Computed values

We ran PBEsol on face-centered cubic platinum and found that its density of states within about 0.4 eV of the Fermi level is 1.500 states/eV per atom, its Drude plasma energy (mean over directions) is 8.877 eV and its resistivity times mean free path, ρλ (mean over directions) is 3.452 10⁻¹⁶ Ω m². As measured, it has a plasma energy of 5.1 eV. When Ni₆GaGe [P4/mmm, no. 123] (SL with (m, n) = (1, 1)) is calculated with r2SCAN+rVV10 (remark: doubtful), the density of states within about 0.4 eV of the Fermi level is 0.621 states/eV per atom and the spin polarisation near the Fermi level is -43.47 %. We ran PBE on NiCuAl [I4mm] and found that its density of states within about 0.4 eV of the Fermi level is 0.458 states/eV per atom. When fluorite-type CoSi2 [Fm-3m] is calculated with r2SCAN, the density of states within about 0.4 eV of the Fermi level is 0.329 states/eV per atom. When Tl₂AlGaSe₂Te₂ [R3m, no. 160] (SL with (m, n) = (2, 2)) is calculated with LDA, the density of states within about 0.4 eV of the Fermi level is 0.162 states/eV per atom. We ran PBE on PdRuFe4 [Cmmm] (1 + 1 superlattice) and found that its density of states within about 0.4 eV of the Fermi level is 0.975 states/eV per atom, its spin polarisation near the Fermi level is -14.72 % and its largest spin moment on one atom is 2.728 μB. When ZrSnSe₂S₂ [P2/m, no. 10] (SL with (m, n) = (2, 2)) is calculated with PBEsol (remark: doubtful: the k-mesh, or the interpolation on it, may be too coarse), the density of states within about 0.4 eV of the Fermi level is 0.210 states/eV per atom. We ran LDA on In₂NSb [P4̄m2, no. 115] and found that its density of states within about 0.4 eV of the Fermi level is 0.445 states/eV per atom. When Ta₃Nb₃C₂N₄ [Pmm2, no. 25] (SL with (m, n) = (1, 1)) is calculated with PBEsol, the density of states within about 0.4 eV of the Fermi level is 0.383 states/eV per atom. When AgPt [P4/mmm, no. 123] (SL with (m, n) = (1, 1)) is calculated with r2SCAN (remark: doubtful), the density of states within about 0.4 eV of the Fermi level is 0.631 states/eV per atom. We ran PBEsol on Co4NiPtCu2 [P2/m] (2 + 2 superlattice) and found that its density of states within about 0.4 eV of the Fermi level is 1.215 states/eV per atom, its spin polarisation near the Fermi level is -66.03 % and its largest spin moment on one atom is 1.757 μB. We ran PBE+D3(BJ) on MoReS2Se2 [Cm] and found that its density of states within about 0.4 eV of the Fermi level is 0.398 states/eV per atom. When TiMoS₄ [P6̄m2, no. 187] is calculated with rSCAN, the density of states within about 0.4 eV of the Fermi level is 0.165 states/eV per atom. When HfTiSiGe [Pm, no. 6] is calculated with PBEsol, the density of states within about 0.4 eV of the Fermi level is 0.367 states/eV per atom. We ran r2SCAN on SrFeO₂ [P4/mmm, no. 123] and found that its density of states within about 0.4 eV of the Fermi level is 0.300 states/eV per atom, its spin polarisation near the Fermi level is -61.97 % and its largest spin moment on one atom is 3.267 μB. In the lab, it shows an ordered moment of 3.6 μB (for Fe, at 10 K, by neutron diffraction, on a powder). We ran PBEsol on TiMoSeS [P3m1, no. 156] and found that its density of states within about 0.4 eV of the Fermi level is 0.699 states/eV per atom. When ZrSnSi₄C₂Ge₄ [Pmm2, no. 25] (SL with (m, n) = (2, 2)) is calculated with PBEsol (remark: doubtful), the density of states within about 0.4 eV of the Fermi level is 0.351 states/eV per atom. When BaNi₂AsP [Cmme, no. 67] (SL with (m, n) = (2, 2)) is calculated with WC, the density of states within about 0.4 eV of the Fermi level is 0.738 states/eV per atom. We ran r2SCAN on Sn₂Si₂CGe₃ [Pmm2, no. 25] and found that its density of states within about 0.4 eV of the Fermi level is 0.088 states/eV per atom. We ran WC on TaSnS2 [P63/mmc] and found that its density of states within about 0.4 eV of the Fermi level is 0.295 states/eV per atom. We ran optB86b-vdW on ScVAlAs [Pm, no. 6] and found that its density of states within about 0.4 eV of the Fermi level is 0.606 states/eV per atom. When Mg₂CdAs₂ [P4̄m2, no. 115] is calculated with PBE, the density of states within about 0.4 eV of the Fermi level is 0.166 states/eV per atom. When InAlSbAs [P3m1, no. 156] (SL with (m, n) = (2, 2)) is calculated with PBEsol, the density of states within about 0.4 eV of the Fermi level is 0.049 states/eV per atom. When Fe₂CoNiB₄ [Pmc2₁, no. 26] (SL with (m, n) = (2, 2)) is calculated with PBEsol (remark: doubtful: the average over energy may be far from the value at the Fermi level itself, and can even change the other way), the density of states within about 0.4 eV of the Fermi level is 0.471 states/eV per atom and the spin polarisation near the Fermi level is -11.41 %. We ran PBEsol on HfNbSi2C4 [P3m1] (1 + 1 superlattice) and found that its density of states within about 0.4 eV of the Fermi level is 0.302 states/eV per atom. When HfCoNi [Imma, no. 74] (SL with (m, n) = (1, 1)) is calculated with optB88-vdW, the density of states within about 0.4 eV of the Fermi level is 1.089 states/eV per atom and the largest spin moment on one atom is 0.000 μB. When NiPtPd2Si4 [P-1] (2 + 2 superlattice) is calculated with PBE, the density of states within about 0.4 eV of the Fermi level is 0.293 states/eV per atom. When TaNbW₂Mo₂ [Amm2, no. 38] (SL with (m, n) = (1, 1)) is calculated with PBE, the density of states within about 0.4 eV of the Fermi level is 0.500 states/eV per atom. We ran LDA on HfCo₂Ge [P4/mmm, no. 123] and found that its density of states within about 0.4 eV of the Fermi level is 0.779 states/eV per atom. When Y₂MnNiCo₂ [Pmna, no. 53] (SL with (m, n) = (2, 2)) is calculated with PBEsol, the density of states within about 0.4 eV of the Fermi level is 1.108 states/eV per atom, the spin polarisation near the Fermi level is -5.56 % and the largest spin moment on one atom is 1.797 μB. When TaNbAsP [Pmm2, no. 25] (SL with (m, n) = (1, 1)) is calculated with LDA, the density of states within about 0.4 eV of the Fermi level is 0.253 states/eV per atom. We ran PBE on elemental silver (Ag) [C2/m, no. 12] and found that its density of states within about 0.4 eV of the Fermi level is 0.273 states/eV per atom.